First-principles data

AgAl (P-6m2), +2.4% biaxial strain in the (0001) plane, other dimensions held
functional: PET-MAD-S 1.6 (machine-learned potential)
remark: without LO-TO splitting
highest Γ-point phonon frequency: 219 cm-1

TiZr₄C₂N₃ (I4/mmm, No. 139)
functional: SevenNet-0 (machine-learned potential)
remark: without LO-TO splitting
highest Γ-point phonon frequency: 591 cm-1

BiSbTe₃, 2D sheet
functional: DFT-PBE
remark: without LO-TO splitting
highest Γ-point phonon frequency: 163 cm-1

rock-salt ScN (Fm-3m, No. 225), (001) plane strained biaxially by -1%
functional: SevenNet-l3i5 (machine-learned potential)
remark: without LO-TO splitting
highest Γ-point phonon frequency: 320 cm-1
experiment: ScN (Fm-3m): highest zone-centre phonon 340.7 cm⁻¹ (film, spectroscopic ellipsometry)

AlZn₂Hf (P4/mmm, No. 123)
functional: DFT-PBEsol
remark: without LO-TO splitting
highest Γ-point phonon frequency: 312 cm-1

Ag₂S (Cmcm, No. 63), (001) plane strained biaxially by -1.5%
functional: DFT-PBEsol
remark: without LO-TO splitting
highest Γ-point phonon frequency: 295 cm-1

FeCoPtNi (Pmmm)
functional: PET-OMat-S (machine-learned potential)
remark: without LO-TO splitting
highest Γ-point phonon frequency: 240 cm-1

trigonal Se, (10-10) plane strained biaxially by -3.6%
functional: PBE+D3(BJ)
remark: without LO-TO splitting
highest Γ-point phonon frequency: 216 cm-1
experiment: unstrained Se (trigonal selenium, P3121): highest zone-centre phonon 237 cm⁻¹ (single crystal, A1, Raman)

Ge₂SSe (R-3m, No. 166)
functional: SevenNet-l3i5 (machine-learned potential)
remark: without LO-TO splitting
highest Γ-point phonon frequency: 213 cm-1

MnCrP8 (C2)
functional: PET-OMat-S (machine-learned potential)
remark: without LO-TO splitting
highest Γ-point phonon frequency: 513 cm-1

Ta2AsP (P-6m2), +3% uniaxial strain along [11-20], other dimensions held
functional: DFT-PBEsol
remark: without LO-TO splitting
highest Γ-point phonon frequency: 363 cm-1

Ag₂KPS₄ (I-42m, No. 121), at 2 GPa
functional: DFT-PBEsol
remark: without LO-TO splitting
highest Γ-point phonon frequency: 530 cm-1